ScAsS$_3$ in R3c by PET-OMat-S (machine-learned potential) → elastic stiffness constant C$_{44}$ 19.38 GPa, Hill-averaged Poisson ratio 0.193, polycrystalline longitudinal elastic wave velocity v$_l$ 3.871 km s⁻¹, aggregate shear-wave velocity V$_S$ 2.387 km s⁻¹, Debye temperature Θ$_D$ from the average sound velocity 271.9 K
L11 AuCu by LAK → average DOS within approximately ±0.2 eV of the Fermi level 0.296 states/eV per atom, average v$_F$ 11.94 10⁵ m/s
Zn2SnGeAs4 in I-4 by r2SCANh+SOC → calculated electronic band gap 0.83 eV
Hf$_2$TiSiO$_8$ in I$\bar{4}$m2 by DFT-LDA → volume per atom 11.0 Å³/atom
2H-gallium(II) sulfide, [11$\bar{2}$0] axis strained uniaxially by +2% by r2SCAN+D3(BJ) → volume per atom 21.7 Å³/atom [measured: unstrained GaS (P63/mmc): volume = 21.57 Å³/atom (diffraction)]
B$_3$NP$_2$ in Imm2, [001] axis strained uniaxially by +2.4% by r2SCAN meta-GGA → lattice parameter along the a axis 2.998 Å, cell length b 8.995 Å, unit-cell edge length c 4.346 Å, density 3.071 g/cm^3, mean NN distance 1.732 Å, minimum first-shell distance around P 1.935 Å
Ca$_4$O$_3$S in I$\bar{4}$2m, 12 GPa by HISS → calculated direct band gap 6.051 eV
chalcopyrite-type zinc germanium phosphide, -0.5% equibiaxial strain in (110) by r2SCAN meta-GGA → E$_{strained}$ − E$_{unstrained}$ 0.586 meV per atom, half-trace of the in-plane stress tensor (compression negative) -0.951 GPa
Rh10NiPt in I4/mmm by SevenNet-l3i5 (machine-learned potential) → bulk modulus K 268 GPa
RbMgAsCl6 in P312 by DFT (PBEsol) → elastic stiffness constant C$_{33}$ 18.25 GPa, elastic stiffness constant C$_{44}$ 6.91 GPa, Hill-averaged Poisson ratio 0.314, polycrystalline longitudinal elastic wave velocity v$_l$ 3.308 km s⁻¹, aggregate shear-wave velocity V$_S$ 1.722 km s⁻¹, Debye temperature Θ$_D$ from the average sound velocity 185.9 K
In$_2$Al$_2$SbAs$_3$ in P$\bar{4}$m2, [001] axis strained uniaxially by -1.5% by DFT (PBEsol) → volume per atom 26.6 Å³/atom
AuCu$_2$Zn in Pmmm by HSE06 hybrid DFT (remark: doubtful: it includes the strain energy of another functional's geometry) → formation enthalpy -0.11 eV atom⁻¹
Zn$_3$Ru in P6$_3$/mmc by DFT (PBEsol) → volume per atom 13.2 Å³/atom [measured: Zn3Ru (I4/mmm): volume = 13.80 Å³/atom (293 K, diffraction)]
Cs$_3$AuC$_4$N$_4$ in R3c by HSE06 hybrid DFT → volume per atom 26.7 Å³/atom
PtNi in R$\bar{3}$m, -0.5% equibiaxial strain in (11$\bar{2}$0) by SevenNet-l3i5 (machine-learned potential) (remark: without LO-TO splitting) → highest optical phonon frequency at Γ 273 cm^-1
TiCu$_2$Zn in F$\bar{4}$3m by r2SCAN meta-GGA → average DOS within approximately ±0.2 eV of the Fermi level 0.409 states/eV per atom, average v$_F$ 4.013 10⁵ m/s, directionally averaged bare plasma frequency 3.767 eV, orientation-averaged ρλ product 14.77 10⁻¹⁶ Ω m²
MgZn$_2$Cd$_4$O$_7$ in Imm2 by r2SCAN+D4 → electron band mass 0.14 m₀
L21 TiNi$_2$Ga by MS-B86bl → average DOS within approximately ±0.2 eV of the Fermi level 0.795 states/eV per atom, average v$_F$ 2.984 10⁵ m/s
Hf2PdPt3Au2 in C222 by r2SCAN meta-GGA → volume per atom 16.6 Å³/atom
HfCu$_3$S$_4$ in P$\bar{4}$3m by DFT (PBEsol) → average DOS within approximately ±0.2 eV of the Fermi level 0.975 states/eV per atom, Hill shear modulus 19.14 GPa, Young's modulus (Voigt–Reuss–Hill average) 49.02 GPa, elastic stiffness constant C$_{11}$ 85.44 GPa, elastic stiffness constant C$_{12}$ 13.13 GPa, elastic stiffness constant C$_{44}$ 12.14 GPa
Hf2N2S in P-3m1, at 2 GPa by DFT (PBEsol) → volume per atom 13.8 Å³/atom
barium metaniobate in C2/m, [001] axis strained uniaxially by -0.8% by HISS+SOC → calculated electronic band gap 5.85 eV [measured: unstrained BaNb2O6 (C2221): band gap = 3.77 eV (powder, diffuse reflectance)]
K$_2$Na$_2$ZrSe$_4$ in C2/m by DFT (PBEsol) → lowest zone-center optical phonon frequency (negative if imaginary) 19.05 cm^-1
magnesium cyanamide in R$\bar{3}$m, [0001] axis strained uniaxially by -1% by HSE06 hybrid DFT → calculated electronic band gap 5.23 eV